Calculated properties

Experimentally, unstrained BP (F-43m) has a band gap of 2.1 eV. When wurtzite boron monophosphide (+0.75% biaxial strain parallel to (11-20)) is calculated with DD-r2SCANH, the computed Eg is 1.7 eV.

We ran DFT-PBEsol on ordered Cs0.75Rb0.25Cl (space group Cmmm) and found that its static dielectric constant ε0 is 6.

We ran DFT-r2SCAN on ScAl5N6 (space group P3m1) and found that its CBM effective mass is 0.99 mₑ.

When BaIrZn3 (space group I4mm) is calculated with PET-OMAD-S (machine-learned potential) (remark: doubtful: it relaxed to a cell whose proportions differ from the given one's by over 8%), the average volume per atom is 20 Å³ per atom.

When BaAuSn (space group Imm2) is calculated with MS1, the density of electronic states g(E) within roughly 0.2 eV on either side of the Fermi level is 0.338 states/eV per atom.

Experimentally, unstrained ZnSiP2 (I-42d) has a hole mobility of 25 cm²/(V s) (295 K). When chalcopyrite zinc silicon diphosphide (space group I-42d) (+1% biaxial strain parallel to (100)) is calculated with PBEsol on HSE06 bands + spin-orbit coupling (remark: doubtful), the hole mobility μh at 300 K (averaged over directions) is 268.7 cm²/(V s), the mean mobility of holes parallel to the strained plane at 300 K is 264.9 cm²/(V s) and the p-type carrier mobility at 300 K, perpendicular to the plane of applied strain is 276.1 cm²/(V s).

When Ta2ZrN3 (space group Ima2) (cell parameters taken from Ta2NbN3) is calculated with optB88-vdW, the density of electronic states g(E) within roughly 0.4 eV on either side of the Fermi level is 0.256 states/eV per atom.

When ZrNb2ReS8 (space group P3m1) (+1.6% biaxial strain in the (0001) plane, other dimensions held) is calculated with v2-sregTM, the computed Eg is 0.0 eV.